2H-Ce2Ni7: calculated and measured properties

Net moment: calculated: r²SCAN 0.046 μB/atom | lab: 0.0289 μB (saturation moment per atom)
Volume: calculated: r²SCAN 13.92 Å³/atom | lab: 14.37 Å³/atom (diffraction); 14.39 Å³/atom (diffraction)